{"formula": "B2 ruthenium monosilicide", "case": "-1.2% [111] uniaxial strain", "xc": "HSE06", "calculated E_gap [eV]": 0.00, "experiment": "unstrained RuSi (P213): band gap = 0.26 eV (electrical transport)"}